SevenNet-0 (machine-learned potential) predicts that titanium tantalum vanadium carbide (Ti6TaVC4) (Cm) has a bulk modulus B0 of 134 GPa.
PET-OMat-S (machine-learned potential) gives intermetallic AlCo (Pm-3m) (constrained to the TiCo lattice) a bulk modulus B0 of 98 GPa. When unstrained AlCo (Pm-3m) is measured, the bulk modulus is 162 GPa.